Computed values

With HSE06, we obtain for CrPt4CoP (P4/mmm) a DOS within ~0.2 eV of EF of 0.333 states/eV per atom, a spin polarisation of the electronic states near the Fermi level of 30.88 % and a largest atomic spin magnetic moment of 3.264 Bohr magnetons.
With r²SCAN+D3(BJ), we obtain for titanium ditelluride (TiTe2) (P6_3mc) a mass density of 6.102 g/cm^3, an average distance from each atom to its closest neighbor of 2.762 angstrom, a lattice parameter a of 3.765 angstrom, a c-axis lattice parameter of 13.43 angstrom and a Ti-site bond length averaged over the 6 nearest neighbours of 2.764 angstrom. Experiment gives TiTe2 (P-3m1) a density of 6.28 g/cm³.
Calculations on BaMnOsO6 (P312) (++− spin pattern) with PBEsol (remark: doubtful) yield a largest atomic spin magnetic moment of 2.445 Bohr magnetons and a relative total energy (ferromagnetic start = 0) of 33.30 meV per Mn atom.
Calculations on Cd3SnS3Te (Amm2) with LDA (remark: doubtful: it includes the strain energy of another functional's geometry) yield a formation enthalpy of -0.4 eV/atom.
With HSE06+BSE, we obtain for Cs2ScAgH6 (Fm-3m) a binding energy of the lowest zero-momentum exciton of 0.728 eV, an E_opt (first bright exciton) of 2.928 eV and a RI at 589 nm (incl. excitons) of 2.401.
With HSE06, we obtain for Ag2ScInS4 (P2221) a lattice parameter a of 5.887 angstrom, a unit cell dimension b of 11.42 angstrom, a c-axis lattice parameter of 5.857 angstrom, a mass density of 4.250 g/cm^3 and an average distance from each atom to its closest neighbor of 2.486 angstrom.
With HSE06, we obtain for ZrCu2Sn (P6_3/mmc) (-3.6% equibiaxial strain in (0001), other strain components zero) a calculated bandgap of 0.0 eV.
With HSE06, we obtain for Fe2Rh8Zn2SnPb3 (I4/mmm) (-1.6% uniaxial strain along [001]) (remark: doubtful: the cells may be in different spin or electronic states, so their differences needn't come from the stated change) a DOS within ~0.4 eV of EF of 0.258 states/eV per atom, a spin polarisation of the electronic states near the Fermi level of -13.68 % and a largest atomic spin magnetic moment of 3.506 Bohr magnetons.
Calculations on ordered W0.25Mo0.75S1.5Se0.5 (Imm2) with rev-vdW-DF2 (remark: doubtful) yield an average electron effective mass of 0.68 m_e.
Calculations on Pt8Zr (I4/mmm) with PBEsol yield a volume of 15 Å3/atom.
Calculations on C8H6Se2 (P2_1/c) (at p = 3 GPa) with HSE06+BSE yield a binding energy of the lowest zero-momentum exciton of 0.621 eV and an E_opt (first bright exciton) of 2.601 eV.
Calculations on KYIn2Cl6 (R3) (under +4.5% shear between [1-100] and [0001]) with PBEsol yield a mh* (harmonic average over directions) of 2.688 m_e, a strain energy of 1.162 meV per atom and a shear stress component of 0.252 GPa.
With r²SCAN-L, we obtain for CaTlO6I (P312) a volume of 14 Å3/atom.
With r²SCAN, we obtain for RhSn2 (Cmce) (ε_[100] = +2%, uniaxial) (remark: doubtful: the average over energy may be far from the value at the Fermi level itself, and can even change the other way) a DOS within ~0.4 eV of EF of 0.350 states/eV per atom.
With PET-OMat-S (machine-learned potential), we obtain for V4MnMo3 (P4/mmm) (P4/mmm ordering, 33% unlike pairs) an energy relative to the ordered Im-3m structure of -3.771 meV per atom.
Calculations on ordered W1.5Mo1.5Pt (P-4m2) (ε_biax = +2.4% in the (001) plane) with r²SCAN yield a volume of 16 Å3/atom.
With r²SCAN, we obtain for Zn2VSe4 (I-4) a lattice parameter a of 5.575 angstrom, a c-axis lattice parameter of 10.93 angstrom, a mass density of 4.865 g/cm^3, an average distance from each atom to its closest neighbor of 2.383 angstrom, a distance from vanadium to the closest atom in its first coordination shell of 2.353 angstrom and a largest V–ligand distance in the first coordination shell of 2.353 angstrom.
With r²SCAN+D3(BJ), we obtain for C10H10Au2Cl2N2S2 (P-1) (remark: doubtful) a mh* (harmonic average over directions) of 5.410 m_e.
With MACE-MPA-0 (machine-learned potential), we obtain for BeZnO2 (I-42d) an elastic tensor component C44 of 114.1 GPa, a ν (Hill average) of 0.287, a polycrystalline P-wave velocity of 7.376 km/s, a transverse acoustic velocity vT in polycrystalline form of 4.034 km/s and a ΘD (elastic) of 636.0 K.
Calculations on NiIn (Cmmm) (at p = 9 GPa) with PBEsol+DMFT yield a largest screened d-shell local moment in the paramagnetic phase of 0.035 Bohr magnetons, a highest instantaneous on-site magnetic moment of the d electrons of 0.913 Bohr magnetons and a mass enhancement m*/m of 1.199.
With r²SCAN, we obtain for HZn2PO5 (P-1) a volume of 11 Å3/atom. Experimentally, it has a volume of 10.82 Å³/atom (diffraction).
Calculations on FeMoB2 (Amm2) with LDA (remark: doubtful: it includes the strain energy of another functional's geometry) yield a formation enthalpy of -0.4 eV/atom.
Calculations on Mg2Si3 (Pnnm) with r²SCAN yield a volume of 19 Å3/atom.
Calculations on C6N6O3 (P21) with r²SCAN+D3(BJ) yield a volume of 13 Å3/atom.
Calculations on ordered Hg0.2Zn0.8S0.4Te0.6 (R3m) with r²SCAN yield a volume of 26 Å3/atom.
With r²SCAN, we obtain for Ti3C (Pnma) a mass density of 4.840 g/cm^3, an average distance from each atom to its closest neighbor of 2.213 angstrom, a lattice parameter a of 5.645 angstrom, a unit cell dimension b of 7.395 angstrom, a c-axis lattice parameter of 5.116 angstrom and a Ti-site bond length averaged over the 2 nearest neighbours of 2.250 angstrom.
With HSE06, we obtain for indium monosulfide (InS) (I4/mmm) a volume of 22 Å3/atom. Measurements on InS (Pnnm) find a volume of 23.29 Å³/atom (diffraction).
With optB88-vdW, we obtain for CdHg4SeTe4 (Imm2) a formation enthalpy of -0.2 eV/atom.
With HSE06, we obtain for Au2CdPbS3Te (Cm) a volume of 27 Å3/atom.
With LDA, we obtain for Hf4Co2Cu (R-3m) a DOS within ~0.2 eV of EF of 1.026 states/eV per atom.
With r²SCAN, we obtain for LiNbO2 (P63/mmc) (-1.5% uniaxial strain along [1-100]) a mh* (harmonic average over directions) of 0.679 m_e, a strain energy of 3.070 meV per atom and a σ_uniaxial (tensile > 0) of -6.594 GPa.
With Stillinger-Weber (force field), we obtain for CdHgSeTe (R3m) (remark: without LO-TO splitting) a highest phonon wavenumber at q = 0 (without LO–TO splitting) of 223 1/cm.